DFT results

compound	symmetry	system	method	remark	volume [Å³/atom]	measured
tetragonal CsO2	I4/mmm	-	PBE+D3	-	23.6	volume = 24.55 Å³/atom (diffraction)
NaCl-type TmTe	-	4f states included as valence states	LDA	-	27.9	volume = 31.95 Å³/atom (diffraction)
RbSb	P2₁2₁2₁	-	BEEF-vdW	-	46.1	volume = 42.17 Å³/atom (diffraction)
Tl₆SI₄	P4/mnc	-	optB88-vdW	-	37.9	volume = 36.69 Å³/atom (293 K, diffraction)
KAg2SbS4	I-42m	-	LAK	-	26.8	volume = 25.01 Å³/atom (diffraction)
Ga₃Nd₃Ge₂O₁₀S₃	P6̄2c	-	r2SCAN+rVV10	-	15.2	-
monoclinic CuF₂	-	-	MACE-MPA-0 (a learned potential that was trained on PBE), at its own relaxed structure and not DFT's	-	12.3	volume = 11.45 Å³/atom (diffraction)
monoclinic SnCu₂S₃	-	-	MS2	-	20.2	volume = 20.06 Å³/atom (293 K, diffraction)
BiTaO4	Pnna	-	revPBE	-	14.7	volume = 13.72 Å³/atom (diffraction)
pseudobrookite Ti₂MgO₅	-	-	vdW-DF2	-	12.1	volume = 11.37 Å³/atom (diffraction)
V₅Ge₃	I4/mcm	-	AM05	-	13.3	V5Ge3 (P63/mcm): volume = 14.23 Å³/atom (diffraction)
C15 Ir₂La	-	-	revPBE+D3	-	18.5	volume = 18.92 Å³/atom (diffraction)
Zr5Sn3	P63/mcm	-	PET-OMat (a learned potential that was trained on PBE), at its own relaxed structure and not DFT's	-	22.9	-
IrSe2	Pnma	-	r2SCAN	-	19.8	volume = 19.35 Å³/atom (diffraction)
WLi₂O₄-I	-	-	rev-vdW-DF2	-	13.7	volume = 13.61 Å³/atom (diffraction)
Ca2Fe2O5	Pnma	-	r2SCAN	-	12.3	volume = 12.40 Å³/atom (diffraction)
L12 LaPd3	Pm-3m	-	BEEF-vdW	-	19.5	volume = 18.89 Å³/atom (diffraction)
Au₂Hf	I4/mmm	-	vdW-DF2	-	20.5	-
D03 GaFe₃	-	-	B3LYP	-	13.2	GaFe3 (Pm-3m): volume = 12.45 Å³/atom (diffraction)
chalcopyrite InCuS₂	-	-	PBE0	-	21.5	volume = 21.22 Å³/atom (diffraction)
Co₂B	I4/mcm	-	PBE	-	8.7	volume = 8.85 Å³/atom (diffraction)
B33 NiZr	-	-	LDA	-	15.7	volume = 16.65 Å³/atom (diffraction)
Ir₂S₃	Pbcn	-	optB86b-vdW	-	15.8	-
pyrite-type MnSe₂	-	-	LAK	-	23.3	volume = 22.02 Å³/atom (diffraction)
ZrGeO4	I41/a	-	rVV10	-	10.9	volume = 10.41 Å³/atom (diffraction)
LiH₃Se₂O₆	Pc	-	BLYP	it relaxed far from the starting structure	13.5	volume = 10.77 Å³/atom (diffraction)
TaGa₃Ca₃Si₂O₁₄	P321	-	optB88-vdW	-	12.5	volume = 12.34 Å³/atom (293 K, diffraction)
antifluorite Li₂Se	-	-	vdW-DF2	-	18.8	volume = 18.05 Å³/atom (diffraction)
Ta₂K₃AsS₁₁	Cc	-	r2SCAN	-	25.6	volume = 24.22 Å³/atom (100 K, diffraction)
trigonal Bi₂Cs₃Br₉	-	-	PBE+D3	-	38.9	volume = 38.79 Å³/atom (diffraction)
C14 Cr₂Ti	-	-	PBE0	-	13.7	volume = 14.05 Å³/atom (diffraction)
AlTi₃C₂	P6₃/mmc	-	vdW-DF3-opt2	-	12.6	-